{"compound": "In3LiP2S2", "space_group": "Fmm2, No. 42", "method": "r2SCAN", "atomic volume [Å³/atom]": 24.4}
{"compound": "Al2PN", "space_group": "P-3m1", "method": "r2SCAN", "atomic volume [Å³/atom]": 15.8}
{"compound": "hexagonal CrSi2", "method": "PBEsol", "atomic volume [Å³/atom]": 11.6, "experiment": "volume 12.02 Å³/atom (diffraction)"}
{"compound": "ZnCu2GeSeS3", "space_group": "Cm, No. 8", "method": "r2SCAN", "atomic volume [Å³/atom]": 19.3}
{"compound": "TiZnRbOF5", "space_group": "Imma, No. 74", "method": "HSE06", "atomic volume [Å³/atom]": 15.3}
{"compound": "L12 Ir3U", "method": "r2SCAN", "atomic volume [Å³/atom]": 16.4, "experiment": "volume 16.45 Å³/atom (diffraction)"}
{"compound": "CaCu", "space_group": "P21/m", "method": "r2SCAN", "atomic volume [Å³/atom]": 23.6}
{"compound": "Ru2Hf3", "space_group": "P4/mmm, No. 123", "method": "r2SCAN", "atomic volume [Å³/atom]": 17.9}
{"compound": "BeZn2BaO4", "space_group": "I-42m, No. 121", "method": "r2SCAN", "atomic volume [Å³/atom]": 12.1}
{"compound": "Nb3YO9", "space_group": "P21/m, No. 11", "method": "r2SCAN", "atomic volume [Å³/atom]": 12.3}
{"compound": "AlFeO3", "space_group": "R-3, No. 148", "method": "r2SCAN", "atomic volume [Å³/atom]": 9.4, "experiment": "AlFeO3 (Pna21): volume 9.85 Å³/atom (298 K, diffraction)"}
{"compound": "fergusonite LuNbO4", "space_group": "C2/c", "method": "r2SCAN", "atomic volume [Å³/atom]": 11.9}
{"compound": "IrPtO4", "space_group": "Cmmm, No. 65", "method": "r2SCAN", "atomic volume [Å³/atom]": 10.8}
{"compound": "wurtzite MnSe", "method": "r2SCAN", "atomic volume [Å³/atom]": 25.0, "experiment": "volume 24.70 Å³/atom (diffraction)"}
{"compound": "SnZrY", "space_group": "I4/mmm, No. 139", "method": "r2SCAN", "atomic volume [Å³/atom]": 26.4}
{"compound": "Hf2Se", "space_group": "Pnnm, No. 58", "method": "r2SCAN", "atomic volume [Å³/atom]": 19.5}